{"compound": "WSSe", "space_group": "No. 187", "system": "-2.4% (0001) biaxial strain", "method": "PET-MAD-S 1.6+D3(BJ) (machine-learned potential)", "mean atomic volume [Å³ per atom]": 19}
{"compound": "rock-salt NaF", "space_group": "Fm-3m", "system": "at 6 GPa", "experimental value": "NaF (Fm-3m) at ambient pressure: volume 12.49 Å³/atom (341 K, diffraction)", "method": "r2SCAN+rVV10", "mean atomic volume [Å³ per atom]": 11}
{"compound": "cubic NiLaO₃", "system": "pressure: 2 GPa", "experimental value": "NiLaO3 (R-3c) at ambient pressure: volume 11.25 Å³/atom (diffraction)", "method": "PET-OMat-S (machine-learned potential)", "mean atomic volume [Å³ per atom]": 11}
{"compound": "ordered In₀.₂₅Ga₀.₇₅N", "space_group": "No. 156", "system": "+1% (0001) biaxial strain", "method": "DFT (PBEsol)", "mean atomic volume [Å³ per atom]": 13}
{"compound": "SrCaHf2O6", "space_group": "Cmmm", "method": "DFT (r2SCAN)", "mean atomic volume [Å³ per atom]": 13}
{"compound": "ordered CuGa₀.₅Al₀.₅O₂", "space_group": "No. 164", "method": "DFT (PBEsol)", "mean atomic volume [Å³ per atom]": 10}
{"compound": "strontium zincate", "space_group": "No. 156", "system": "pressure: 0.5 GPa", "experimental value": "SrZnO2 (Pnma) at ambient pressure: volume 13.90 Å³/atom (diffraction)", "method": "DFT (PBE)", "mean atomic volume [Å³ per atom]": 17}
{"compound": "ordered Mg₃Sb₁.₅As₀.₅", "space_group": "No. 166", "method": "DFT (r2SCAN)", "mean atomic volume [Å³ per atom]": 27}
{"compound": "IrCu3", "space_group": "C2/m", "method": "PET-OMat-S (machine-learned potential)", "mean atomic volume [Å³ per atom]": 13}
{"compound": "hexagonal perovskite rubidium nickel trichloride", "system": "-3% (0001) biaxial strain", "experimental value": "unstrained RbNiCl3 (P63/mmc): volume 24.74 Å³/atom (diffraction)", "method": "PET-OMat-S (machine-learned potential)", "mean atomic volume [Å³ per atom]": 24}
{"compound": "AuTlCl4", "space_group": "C2/m", "experimental value": "AuTlCl4 (C2/c): volume 28.26 Å³/atom (diffraction)", "method": "PBE+D3(BJ)", "mean atomic volume [Å³ per atom]": 26}
{"compound": "AlB₇N₈", "space_group": "No. 44", "method": "GFN1-xTB (tight binding)", "remark": "doubtful: it relaxed to a cell whose proportions differ from the given one's by over 8%", "mean atomic volume [Å³ per atom]": 11}
{"compound": "GaInBAs₃", "space_group": "No. 156", "method": "DFT (PBE)", "mean atomic volume [Å³ per atom]": 22}
{"compound": "ordered SnTe₀.₅Se₀.₅", "space_group": "No. 26", "method": "rVV10", "mean atomic volume [Å³ per atom]": 32}
{"compound": "GeSi5", "space_group": "Imm2", "method": "DFT (LDA)", "mean atomic volume [Å³ per atom]": 20}
{"compound": "SnTiS₂Se₂", "space_group": "No. 6", "method": "rev-vdW-DF2", "mean atomic volume [Å³ per atom]": 23}
{"compound": "elemental sodium", "space_group": "No. 229", "experimental value": "volume 39.49 Å³/atom (293 K, diffraction)", "method": "DFT (LDA)", "mean atomic volume [Å³ per atom]": 33}
{"compound": "ordered SnHf₀.₅Zr₀.₅O₃", "space_group": "No. 123", "method": "MACE-MPA-0 (machine-learned potential)", "mean atomic volume [Å³ per atom]": 14}
{"compound": "K₁₀N₃I", "space_group": "No. 187", "system": "+3.6% axial strain in the [0001] direction", "method": "CHGNet 0.3.0+D3(BJ) (machine-learned potential)", "mean atomic volume [Å³ per atom]": 36}
{"compound": "Sn₂Mn₅ScC₂", "space_group": "No. 139", "system": "+0.75% (110) biaxial strain", "method": "MACE-MPA-0 (machine-learned potential)", "mean atomic volume [Å³ per atom]": 13}
{"compound": "GaCsO₂", "space_group": "No. 227", "system": "pressure: 5 GPa", "method": "PET-OMAD-S (machine-learned potential)", "mean atomic volume [Å³ per atom]": 18}
{"compound": "Ga₃ScC₃", "space_group": "No. 194", "method": "DFT (PBE)", "mean atomic volume [Å³ per atom]": 12}
{"compound": "Rb₂GeS₃", "space_group": "No. 12", "system": "-1% (100) biaxial strain", "experimental value": "unstrained Rb2GeS3 (C2/m): volume 30.40 Å³/atom (296 K, diffraction)", "method": "DFT (PBE)", "mean atomic volume [Å³ per atom]": 32}
{"compound": "ordered Ba₀.₅Sr₀.₅RuO₃", "space_group": "No. 51", "system": "Pmma configuration, 67% heteroatomic pairs", "method": "MACE-MPA-0 (machine-learned potential)", "mean atomic volume [Å³ per atom]": 13}